First-principles data

Al<sub>7</sub>PSb<sub>6</sub> (I-4m2, #119) was studied in rev-vdW-DF2, where its calculated band-gap energy equals 0.86 eV.
Within HISS, Cu<sub>2</sub>PbTe<sub>3</sub> (Imm2, #44) is found to have a calculated band-gap energy of 0.00 eV.
Cu<sub>2</sub>Bi<sub>2</sub>O<sub>2</sub>SSe (P4mm, #99) was studied in rVV10, where its calculated band-gap energy equals 0.38 eV. In the lab, BiCuOS0.5Se0.5 (alloy, P4/nmm) shows a band gap of 0.89 eV (infrared diffuse reflectance).
Within HSE06 hybrid DFT, Ca<sub>2</sub>Cu<sub>2</sub>Sn (Cmmm, #65) is found to have a calculated band-gap energy of 0.00 eV.